We ran DFT (LDA) on Cd4MnSe2Te3 in No. 44 (remark: not the ground state) and found that its magnetic moment per atom is 0.50 Bohr magnetons per atom.

When SiO2 in No. 9 is calculated with DFT (PBEsol) (remark: without LO-TO splitting), the top zone-centre optical mode is 1224 1/cm. As measured, SiO2 (P42/mnm) has a highest zone-centre phonon of 966.2 cm⁻¹ (Raman).

We ran RPA@r2SCAN on NiIn2 in No. 225 and found that its E_f is -0.17 eV per atom.

When Ta4CN in No. 119 is calculated with DFT (PBEsol), the B_0 is 237 GPa.

We ran r2SCAN+rVV10 on Pb2GeO4 in No. 1 (using the SnPb2O4 cell parameters) and found that its frequency of the lowest Γ-point optical mode (negative values denote imaginary frequencies) is 48.22 1/cm.

We ran PET-MAD-S 1.6 (machine-learned potential) on famatinite Cu3SbS4 in No. 121 ((100) biaxial strain, ε = +2.4%) (remark: without LO-TO splitting) and found that its top zone-centre optical mode is 309 1/cm. Experimentally, Cu3SbS4 (I-42m) has a highest zone-centre phonon of 340 cm⁻¹ (nanostructure, micro-Raman).

When MgSc2HfO6 in No. 148 is calculated with DFT (PBEsol), the frequency of the lowest Γ-point optical mode (negative values denote imaginary frequencies) is 130.5 1/cm, the ⟨ε_∞⟩ is 4.158, the directionally averaged lattice thermal conductivity κ_L at 300 K is 8.681 W/m·K, the κ_lat ⊥ c at 300 K is 10.58 W/m·K, the phonon thermal conductivity along the c-axis at 300 K is 4.877 W/m·K and the Tr(κ_L)/3 at 300 K with zero isotopic mass variance is 8.713 W/m·K.

We ran hybrid DFT (HSE06) on FePtNi4 in P2/m and found that its calculated band gap is 0.00 eV.